Computed values

Calculations on In3GaAlP5 (R3m) with GFN1-xTB (tight binding) yield a B$_{0}$ of 69 GPa.
With PET-OMat-S (machine-learned potential), we obtain for Mg$_{6}$SiSnGe (Imm2, #44) a B$_{0}$ of 42 GPa.
Calculations on PbSbAsO$_{6}$ (P312, #149) with PBE yield a B$_{0}$ of 103 GPa.
With SevenNet-0 (machine-learned potential), we obtain for Mg3CdH6F2 (Amm2) a B$_{0}$ of 37 GPa.
With PET-OMat-S (machine-learned potential), we obtain for MoCoNiSi3 (R3m) a B$_{0}$ of 170 GPa.
With PET-MAD-S 1.6+D3(BJ) (machine-learned potential), we obtain for YGaAlN3 (Cc) a B$_{0}$ of 173 GPa.
Calculations on AgInTe$_{2}$ (I-42d, #122) with r2SCAN yield a B$_{0}$ of 41 GPa. Experiment gives it a bulk modulus of 34.01 GPa (powder).
Calculations on zinc blende ZnO with r2SCAN yield a B$_{0}$ of 150 GPa. Measurements on ZnO (wurtzite, P63mc) find a bulk modulus of 139.4 GPa.